MgIrAgIn (F-43m), (110) surface, 6.8 Å film by DFT-PBEsol (remark: doubtful) → density of states within about 0.2 eV of the Fermi energy 0.485 states/eV per atom
Al5Rh6Ti(010) slab (Cmmm), 6.3 Å film by mBEEF (remark: doubtful: it includes the strain energy of another functional's geometry) → surface energy σ 2.02 J/m^2
GaMnGe (P4/nmm), silicon-for-germanium substitution (SiGe), 1 in 8 by r2SCAN+rVV10 (remark: doubtful: the cells may be in different spin or electronic states, so their differences needn't come from the stated change) → density of states within about 0.4 eV of the Fermi energy 0.419 states/eV per atom, spin polarization around the Fermi energy 20.48 %, total magnetic moment per cell 19.72 Bohr magnetons, largest on-site spin moment 2.861 Bohr magnetons
AlCl3 (R-3), ultrathin sheet, 3 layers by PET-OMAD-S+D3(BJ) (machine-learned potential) → cleavage energy 0.26 J/m^2
RhLaSi2 (P21/m), neutral missing silicon atom (VSi) (6-fold site), 32-atom cell, from the pure elements by hybrid DFT (HSE06) (remark: doubtful: it includes the strain energy of another functional's geometry) → E_f 1.36 eV
B2 MgPd by DFT (r2SCAN) → volume per atom 15.7 Å3/atom [expt.: volume 15.19 Å³/atom (diffraction)]
cubic CaSiO3 perovskite (Pm-3m), Co substituting for Ca, 25% Co by TASK (remark: doubtful: the cell's symmetry or starting geometry may have kept it from a lower structure) → largest on-site spin moment 2.758 Bohr magnetons
beta-FeB4O7 by r2SCANh → calculated HOMO-LUMO gap 2.626 eV, largest on-site spin moment 3.547 Bohr magnetons
LiSr4Bi3O12 (Im-3m) by MACE-MPA-0+D3(BJ) (machine-learned potential) → formation energy -1.98 eV per atom
AlTi3C (R-3m), tin-for-aluminum substitution (SnAl), 1 in 7 by DFT (LDA) (remark: doubtful: it includes the strain energy of another functional's geometry) → substitution energy -0.18 eV
Sc2Ir3Ga (P-3m1), (10-10) surface, 7.6 Å film by hybrid DFT (HSE06) → calculated band gap 0.00 eV
Ni2Y7Se2 (Imm2) by SOGGA → density of states within about 0.4 eV of the Fermi energy 0.909 states/eV per atom